DFT results

Calculations on In2TeS (space group #160) with rVV10 yield a formation energy of -0.41 eV/atom.

Calculations on Ir2CoAl4 (space group R-3m) with r²SCAN+rVV10 yield a formation energy of -0.76 eV/atom.

With PBEsol, we obtain for Ti2ZrMoC4 (space group #160) a formation energy of -0.69 eV/atom.

With MACE-MPA-0 (machine-learned potential), we obtain for NbNiSi2 (space group #129) a formation energy of -0.61 eV/atom.

Calculations on AuSn2Bi (space group #160) with MACE-MPA-0 (machine-learned potential) yield a formation energy of -0.05 eV/atom.

Calculations on Cu4Ge2SeS5 (space group #1) with TM (remark: doubtful: it includes the strain energy of another functional's geometry) yield a formation energy of -0.27 eV/atom.

Calculations on FeNi4Al3 (space group Cmmm) with HSE06 (remark: not the ground state; doubtful: it includes the strain energy of another functional's geometry) yield a formation energy of -0.56 eV/atom.

Calculations on MnNi2S6 (space group #12) with r²SCAN+rVV10 yield a formation energy of -0.56 eV/atom.

With PET-OMat-S+D3(BJ) (machine-learned potential), we obtain for Ga4Ge4TeS3 (space group #6) a formation energy of -0.37 eV/atom.

With r²SCAN+SOC, we obtain for Pt6Ga8Si (space group #148) (remark: doubtful: it includes the strain energy of another functional's geometry) a formation energy of -0.59 eV/atom.

With PET-OMat-S (machine-learned potential), we obtain for Mg2CdZn2Se5 (space group #119) a formation energy of -0.90 eV/atom.

Calculations on weissbergite (TlSbS2) (space group P-1) with LDA (remark: doubtful: it includes the strain energy of another functional's geometry) yield a formation energy of -0.34 eV/atom.

Calculations on Zn5S3Se2 (space group #44) with PET-MAD-S 1.6 (machine-learned potential) yield a formation energy of -0.96 eV/atom.

Calculations on Y2Ge5 (space group Pmmn) with r²SCAN yield a formation energy of -0.56 eV/atom.

Calculations on FrCs3H4O4 (space group #1) with r²SCAN yield a formation energy of -1.39 eV/atom.

With PET-MAD-S 1.6 (machine-learned potential), we obtain for Sc4CSe2S (space group Cmmm) a formation energy of -1.66 eV/atom.

With r²SCAN, we obtain for Al2TeSSe (space group #9) a formation energy of -0.91 eV/atom.

Calculations on Cs4BaCaCl4IBr3 (space group #38) with r²SCAN yield a formation energy of -2.38 eV/atom.

With MACE-MPA-0 (machine-learned potential), we obtain for Cr4Ru8Be3Sn (space group #221) a formation energy of -0.07 eV/atom.

Calculations on PdPt5CoAl2 (space group #42) with PET-OMat-S (machine-learned potential) yield a formation energy of -0.57 eV/atom.

With r²SCAN, we obtain for MoPt3 (space group #194) a formation energy of -0.25 eV/atom.

With SevenNet-l3i5 (machine-learned potential), we obtain for Co5BSi2 (space group #140) a formation energy of -0.44 eV/atom.

With HSE06, we obtain for RbSb (space group P21/c) (remark: doubtful: it includes the strain energy of another functional's geometry) a formation energy of -0.49 eV/atom. As measured, RbSb (P212121) has a formation enthalpy of -100 kJ/mol (298.15 K, National Bureau of Standards selected value).

With rev-vdW-DF2, we obtain for Au2CuSn4 (space group #12) (remark: doubtful: it includes the strain energy of another functional's geometry) a formation energy of -0.04 eV/atom.